Simulation summary

With DFT (PBEsol), we obtain for a neutral missing Rh atom in Sc2RhZn in Fm-3m, #225 (32-atom supercell, referenced to the pure elements) a formation energy of 2.58 eV. With GFN1-xTB (tight binding), we obtain for Nb2MoWSe8 in Pm, #6 (remark: doubtful: it relaxed to a cell whose proportions differ from the given one's by over 8%) a volume of 18.3 Å³ per atom. Calculations on a neutral Ni-on-Rh antisite (site 1 of 3) in Nb2Rh3Ni3 in Pmmm (32-atom cell, from the pure elements) with DFT (r2SCAN) yield a formation energy of 0.54 eV. With TASK, we obtain for the (110) surface of Sr2MgAu in P4/mmm (8.1 Å film) a work function of 1.79 eV. With hybrid DFT (HSE06), we obtain for Si substituting for S (site 4 of 5) in ZnS in Cm (1 in 20) (remark: doubtful: it includes the strain energy of another functional's geometry) a substitution energy of 5.13 eV. Calculations on a (110) film of HfTa2Mn3 (ca. 9 Å thick) with DFT (r2SCAN) (remark: doubtful) yield a work function of 4.63 eV. Calculations on a (1 0 0) slab of CsSrCl3 in P4/mbm, #127 (thickness t = 15.5 Å) with hybrid DFT (HSE06) yield a calculated band gap of 5.93 eV. With DFT (r2SCAN), we obtain for neutral antisite Sc on the Ir sublattice (site 1 of 3) in Sc6Ir5Pt in Cmmm, #65 (36-atom supercell, referenced to the pure elements) a formation energy of 2.79 eV. Calculations on RuNi3Si2 in Pmc2_1, #26 with DFT (r2SCAN) yield a volume of 11.5 Å³ per atom. With DFT (r2SCAN), we obtain for a neutral missing Si atom in Pt5AlSi in P4/mmm, #123 (28-atom supercell, referenced to the pure elements) (remark: doubtful) a formation energy of 4.43 eV. Calculations on HfTi2Si2 in P4/mbm, #127 with DFT (r2SCAN) yield a lattice constant a of 6.887 Å and a lattice constant c of 3.374 Å. Calculations on a neutral missing Mg atom in MgMoO4 in Cmcm, #63 (36 atoms/cell) with DD-r²SCANH (remark: doubtful) yield a calculated widest gap near the Fermi level of 3.826 eV. In experiments on MgMoO4 (C2/m), the optical gap is 4.97 eV (the energy at which the edge's Urbach tails converge, from 100 to 500 K, by optical absorption, on a single crystal). Calculations on a Cd substitutional on Pd in merenskyite (PdTe2) (doped with 16.7% cadmium) with DFT (r2SCAN) yield a density of states within about 0.4 eV of the Fermi level of 0.462 states/eV per atom. With PET-OMat-S (machine-learned potential), we obtain for a neutral missing Si atom in ThCo9Si2 in I4_1/amd, #141 (24-atom supercell, referenced to the pure elements) a formation energy of 3.22 eV. With vdW-DF3-opt1, we obtain for a (0001) slab of RuNi2Cu2 in R-3m, #166 (thickness t = 10.2 Å) a work function of 4.87 eV. With DFT (PBEsol), we obtain for a (1 0 0) slab of tetragonal Rh2CoSb (thickness t = 7.9 Å) a work function of 4.69 eV.